First-principles data

r²SCAN run on Co2Fe4Pd in I4mm, +1.6% biaxial strain in the (110) plane, other dimensions held finished: DOS within ~0.2 eV of EF = 0.518 states/eV per atom, degree of spin polarisation around EF = -51.67 %, maximum local spin moment = 3.161 Bohr magnetons, total energy per atom referenced to zero strain = 7.824 meV/atom, direction-averaged in-plane stress σip (positive for tension) = 6.211 GPa
r²SCAN run on Mg4SSeTe2 in Aem2 finished: min. optical phonon freq. at Γ (imag. as negative) = 46.17 cm⁻¹
r²SCAN run on CNS2Y4 in P2/m, -0.8% biaxial strain in the (001) plane finished: DOS within ~0.2 eV of EF = 0.212 states/eV per atom, total energy per atom referenced to zero strain = 1.853 meV/atom, direction-averaged in-plane stress σip (positive for tension) = -2.042 GPa
AM05 run on ordered Cs0.75Na0.25Te in Immm finished: calculated direct band gap = 0.732 eV
r²SCAN run on β-MgMoO4 in C2/m, -2.25% biaxial strain in the (001) plane finished: calculated direct band gap = 3.952 eV [experiment: MgMoO4 (C2/m): optical gap = 4.97 eV (the energy at which the edge's Urbach tails converge, from 100 to 500 K, by optical absorption, on a single crystal)]
r²SCAN run on Al3GaIn6P10 in Pm, -3% biaxial strain in the (100) plane finished: mean atomic volume = 22.6 Å3/atom
PBEsol+DMFT run on ClCuLaO7V2 in P4/mmm finished: max. long-lived d moment (PM state) = 0.826 Bohr magnetons, maximum instantaneous local moment of a d shell = 0.934 Bohr magnetons
LDA+SOC run on 1T-vanadium ditelluride, +1.5% biaxial strain in the (0001) plane finished: DOS within ~0.2 eV of EF = 0.883 states/eV per atom, maximum local spin moment = 0.557 Bohr magnetons, largest single-atom μ_orb (magnitude) = 0.002 Bohr magnetons
rSCAN run on Pb2HfZrO6 in Fm-3m, on the lattice of Pb2HfTiO6 finished: hole eff. mass (directional harmonic avg.) = 0.451 mₑ
r2SCAN+D3(BJ) run on C28H14S2 in P-1 (remark: doubtful: the cell isn't fully relaxed) finished: CBM effective mass = 5.34 mₑ
PBEsol run on USAs in P4/nmm (remark: without LO-TO splitting) finished: top zone-centre optical mode = 295 cm⁻¹
PET-OMat-S (machine-learned potential) run on CsNa2P in R-3m finished: elastic stiffness c44 = 3.98 GPa, polycrystalline Poisson's ratio ν (Hill average) = 0.237, polycrystalline longitudinal elastic wave velocity vl = 3.030 km s⁻¹, polycrystalline transverse sound velocity = 1.780 km s⁻¹, θD from elastic constants = 181.6 K
r²SCAN run on B2GaO6Sc in R-3 finished: ΔHf = -2.84 eV per atom
HSE06 run on AlBiO3 in P21/m finished: ΔHf = -2.11 eV per atom
r²SCAN run on CoIr9Ru2 in P4/mmm, +2.4% biaxial strain in the (001) plane (remark: doubtful) finished: maximum local spin moment = 2.168 Bohr magnetons
r²SCAN run on AlAsGa2In2P4 in Cm, +1.2% uniaxial strain along [100] finished: calculated bandgap energy = 1.46 eV
GFN1-xTB (tight binding) run on Cu6Pt in R-3 finished: G_Hill = 19.67 GPa, VRH-averaged elastic modulus E = 54.86 GPa, elastic stiffness c11 = 119.7 GPa, elastic stiffness c12 = 73.33 GPa, elastic stiffness c13 = 67.35 GPa, elastic stiffness c33 = 121.7 GPa
PBEsol run on USn in I41/amd (remark: without LO-TO splitting) finished: top zone-centre optical mode = 158 cm⁻¹
PBEsol run on F6NiRh in P312 finished: ΔHf = -1.56 eV per atom
PBEsol+DMFT run on SrCaNi4F12 in C2/m finished: max. long-lived d moment (PM state) = 1.934 Bohr magnetons, maximum instantaneous local moment of a d shell = 1.950 Bohr magnetons
MEAM (force field) run on Co4Pd in I4/mmm, +1.5% biaxial strain in the (100) plane, other dimensions held finished: total energy per atom referenced to zero strain = 8.053 meV/atom, direction-averaged in-plane stress σip (positive for tension) = 6.978 GPa
EAM (force field) run on Au7Cu2 in C2/m (remark: without LO-TO splitting) finished: top zone-centre optical mode = 158 cm⁻¹
r²SCAN run on Ru2SnY3 in P4/mmm finished: bulk modulus B = 94 GPa
r²SCAN run on CuRuTi2 in P4/mmm finished: DOS within ~0.4 eV of EF = 0.816 states/eV per atom